First-principles data

Calculations on antifluorite lithium selenide with DFT-LDA yield a me* of 0.36 m_0.
Calculations on zinc-blende boron arsenide (biaxially strained by +0.8% in the (111) plane) with GFN1-xTB (tight binding) yield a me* of 0.36 m_0.
With DFT (PBE), we obtain for hexagonal sodium phosphide a me* of 0.08 m_0.
With revPBE, we obtain for γ-copper iodide a me* of 0.16 m_0. Measurements on it find an electron mass of 0.3 m_e (from emission band temperature shift, exciton-electron collision emission).
Calculations on cubic I4LiRb3 (space group Pm-3m, No. 221) with r2SCAN meta-GGA yield a me* of 0.40 m_0.
With DFT (PBE), we obtain for tetragonal GaN2Y (space group P-4m2, No. 115) (biaxially strained by -3% in the (001) plane) a me* of 0.23 m_0.
With DFT (PBEsol), we obtain for orthorhombic F8Mg3Zn (space group Immm, No. 71) a me* of 0.52 m_0.
Calculations on CsSbF6 (space group R-3) (on the lattice of CsBrF6) with r2SCAN meta-GGA yield a me* of 0.86 m_0.
With r2SCAN meta-GGA, we obtain for tetragonal HgTe3Zn2 (space group I-4m2, No. 119) a me* of 0.07 m_0.
Calculations on vacancy-ordered double perovskite Cs2SnCl6 (space group Fm-3m) (+0.5% biaxial strain in the (001) plane) with DFT-LDA yield a me* of 0.55 m_0.
Calculations on trigonal InN3ScY (space group P3m1, No. 156) with DFT (PBEsol) yield a me* of 0.46 m_0.
Calculations on half-Heusler GePdTi with DFT-LDA yield a me* of 1.14 m_0.
Calculations on antifluorite Rb2S (space group Fm-3m) with r2SCAN meta-GGA yield a me* of 0.36 m_0.
With AM05, we obtain for antifluorite sodium telluride a me* of 0.22 m_0.
With DFT (PBEsol), we obtain for trigonal Al2GaN3 (space group P3m1, No. 156) (remark: doubtful) a me* of 0.25 m_0.
With PBE+D3(BJ), we obtain for tetragonal MgO3Zn2 (space group I-4m2, No. 119) ([001] axis strained uniaxially by +3%) a me* of 0.23 m_0.
Calculations on 2H-SnS2 (space group P-3m1) (-1.5% biaxial strain in the (0001) plane) with DFT-LDA yield a me* of 0.33 m_0.
With GLLB-SC, we obtain for wurtzite aluminium phosphide a me* of 0.33 m_0.
With PW91, we obtain for rhombohedral germanium monotelluride (ε_biax = +2% in the (0001) plane, all other strains zero) a me* of 0.31 m_0.
With r2SCAN meta-GGA, we obtain for trigonal CaP2Zn2 (space group P-3m1, No. 164) ([0001] axis strained uniaxially by -1%) a me* of 0.33 m_0.
Calculations on KBiS2 (space group R-3m) with revPBE yield a me* of 0.26 m_0.
With DFT-LDA, we obtain for cubic K7NaS4 (space group P-43m, No. 215) a me* of 0.34 m_0.
Calculations on monoclinic AsB6Sb5 (space group Cm, No. 8) with DFT (PBEsol) (remark: doubtful) yield a me* of 0.30 m_0.
Calculations on half-Heusler TiCoSb (space group F-43m) with WC yield a me* of 2.07 m_0.
Calculations on InP (indium(III) phosphide) (under 4 GPa) with DFT (PBEsol) yield a me* of 0.06 m_0. Measurements on InP (F-43m) at ambient pressure find an electron mass of 0.077 m_e (at Γ).
With DFT (PBE), we obtain for trigonal AlN2Sc (space group P3m1, No. 156) (remark: doubtful) a me* of 0.30 m_0.
Calculations on oldhamite (calcium sulphide) with DFT (PBE) yield a me* of 0.41 m_0.
Calculations on ZnTe (zinc telluride) with DFT (PBEsol) yield a me* of 0.08 m_0. In the lab, it shows an electron mass of 0.13 m_e.
With MS2, we obtain for cubic CaO4Zn3 (space group P-43m, No. 215) a me* of 0.24 m_0.
Calculations on NaN3 (space group R-3m) (at 5 GPa) with r2SCAN meta-GGA yield a me* of 1.34 m_0.
With DFT (PBEsol), we obtain for tetragonal InN2Sc (space group P4/mmm, No. 123) a me* of 0.12 m_0.
Calculations on tetragonal AlGa3P4 (space group I-42m, No. 121) with DFT (PBEsol) (remark: doubtful) yield a me* of 0.33 m_0.